* Ga4Se3S in P3m1, biaxially strained by -3% in the (0001) plane: rev-vdW-DF2 calculated smallest direct gap 1.409 eV
* V6PN2 in P-31m: DFT (PBE) (remark: doubtful: it includes the strain energy of another functional's geometry) formation energy -0.70 eV per atom
* Sc2InGaO6 in P-3m1, biaxially strained by -1% in the (0001) plane: DFT (PBEsol) energy relative to the unstrained cell 3.412 meV/atom, mean in-plane stress, positive in tension -4.282 GPa
* Ti2SiGe3 in C222, biaxially strained by +2% in the (001) plane: MACE-MPA-0 (machine-learned potential) energy relative to the unstrained cell 9.709 meV/atom, mean in-plane stress, positive in tension 4.761 GPa
* SnZnO2 in P21/m: PBEsol+D3(BJ) calculated smallest direct gap 1.514 eV
* CdVO3 in Cmmm: LDA+U magnetic moment 0.20 μB per atom; vs expt.: CdVO3 (Pnma): net moment = 0.2 μB/atom (roughly, at 2 K, by SQUID magnetometry, on a polycrystal)
* La2FeAlO6 in R-3: SevenNet-0 (machine-learned potential) (remark: without LO-TO splitting) highest zone-center phonon 678 cm⁻¹
* PbSnCl4 in C2/m: rev-vdW-DF2 lattice constant a 10.76 Å, lattice constant b 4.433 Å, lattice constant c 7.680 Å, density 4.367 g/cm³, mean distance to the nearest neighbour 2.897 Å, β of the conventional cell 103.8 °